HSE06 predicts that BaB2O4 in C2/c has a calculated band gap of 6.5 eV. Experiment gives BaB2O4 (R3c) an optical gap of 6.43 eV.
HSE06 gives aluminum orthoarsenate in C2221, #20 a calculated band gap of 6.2 eV.
r2SCAN gives Ca3Si2Te6 in P-31c, #163 a calculated band gap of 2.0 eV.
r2SCAN predicts that ZnIn6Al2SnN10 in P21, #4 has a calculated band gap of 0.8 eV.
HSE06 predicts that ScGaO3 in C2/m has a calculated band gap of 5.3 eV.
HSE06 predicts that LuIn3O6 in Ia-3 has a calculated band gap of 3.2 eV.
r2SCAN+rVV10 predicts that Cd2SF2 in P42/nmc, #137 has a calculated band gap of 1.5 eV.
G0W0 with spin-orbit coupling predicts that K2Sr8Te9 in R-3m, #166 has a calculated band gap of 3.1 eV.